DFT results

Crystal & Space group & System & Theory & Cell volume per atom [Å³/atom] & experimental value \\
\hline
CrFeCoZn & F-43m & - & PBEsol & 12.0 & - \\
In3B4N7 & Cm & P = 2 GPa & rVV10 & 12.0 & - \\
Hf3MoN2 & Imm2 & - & LDA & 14.1 & - \\
TaSi2CGe2 & P3m1 & -4.5% biaxial strain parallel to (0001) & PBE & 16.9 & - \\
ordered PtGe0.5Si0.5 & P2_1/m & -1.5% biaxial strain parallel to (010) & PBE & 16.0 & - \\
Li2CO3 & C2/m & - & PBE+D3 & 8.9 & Li2CO3 (C2/c): volume 9.88 Å³/atom (diffraction) \\
EuTlSSe & R3m & - & MACE-MPA-0 (machine-learned potential) & 29.2 & - \\
NbVO4 & Pmn2_1 & uniaxial strain ∥ [010]: +2.25% & PBEsol & 10.9 & - \\